Computed values

Task: estimate the PBE+D4 result for a 2D sheet of Bi₂Se₂Te [C2/m] (1 layer).
Answer: ionization energy 5.5 eV

Task: estimate the GGA-PBEsol result for AgCoSi₄(112̄0) surface [R3̄m] (3.8 Å film).
Answer: density of states within about 0.2 eV of the Fermi level 0.592 states/eV per atom

Q: What does LDA give for a 2D sheet of beta-gallium monosulfide (1 layer)?
A: The hole mass (harmonic mean over directions) is 2.366 m_e.

Task: estimate the GGA-PBE result for a neutral O vacancy (site 3 of 3) in KLaTi2O6 [Amm2] (30-atom cell).
Answer: theoretical widest gap near the Fermi level 2.267 eV and theoretical gap between filled and empty levels 0.000 eV

Task: estimate the LDA result for ordered Ta₀.₅Nb₀.₅C(112̄0) surface [P6̄m2] (11.0 Å film).
Answer: density of states within about 0.2 eV of the Fermi level 0.326 states/eV per atom

Q: What does rev-vdW-DF2 give for a (101)-oriented film of lithium magnesium nitride (LiMgN) (about 12 Å thick, with Ag for the outermost Li)?
A: The ionization energy is 3.4 eV.

In experiments on undoped Ca3WO6 (P21/c), the band gap is 3.6 eV (powder, diffuse reflectance).
Task: estimate the HSE06 result for Cl_O (site 3 of 3) in double perovskite tricalcium tungstate (8.33% Cl).
Answer: theoretical widest gap near the Fermi level 2.810 eV, theoretical gap between filled and empty levels 1.181 eV, net spin moment of the cell 1 μB and largest spin moment on one atom 0.400 μB

Q: What does GGA-PBE give for Cd₅PbS₂Se₃Te [Cm]?
A: The volume is 31 Å³ per atom.

Q: What does LDA give for Ti_W in ε-Fe2N-type tungsten hemicarbide (16.7% Ti)?
A: The density of states within about 0.4 eV of the Fermi level is 0.448 states/eV per atom.

Q: What does GGA-PBEsol give for ordered HgS₀.₅Se₀.₅(112̄0) surface [P3m1] (8.5 Å film)?
A: The surface energy is 0.2 J/m².

Q: What does HSE06@PBE give for neutral In_Al (next to 4 P) in ordered In₀.₅Al₀.₅P₀.₇₅As₀.₂₅ [Pmm2] (32-atom cell)?
A: The theoretical widest gap near the Fermi level is 2.053 eV and the theoretical gap between filled and empty levels is 2.053 eV.

Q: What does GGA-PBE give for fcc lanthanum(III) hydride (remark: doubtful)?
A: The density of states within about 0.2 eV of the Fermi level is 0.024 states/eV per atom.

Q: What does SCAN give for neutral Ge_Sb (site 2 of 2) in GeS₄Sb₂ [R3m] (28-atom cell, from the pure elements) (remark: doubtful: it includes the strain energy of another functional's geometry)?
A: The formation energy is -0.1 eV.

Q: What does LDA give for SrTe₃Ti [P6₃/mmc]?
A: The density of states within about 0.4 eV of the Fermi level is 0.536 states/eV per atom.

Q: What does r²SCAN give for a (101) slab of Ba-122 (barium iron arsenide) (7.6 Å film) (remark: doubtful)?
A: The density of states within about 0.2 eV of the Fermi level is 0.918 states/eV per atom.

Task: estimate the GGA-PBEsol result for NiP₂Se₆Sn [C2].
Answer: magnetic moment 0.0 μB per atom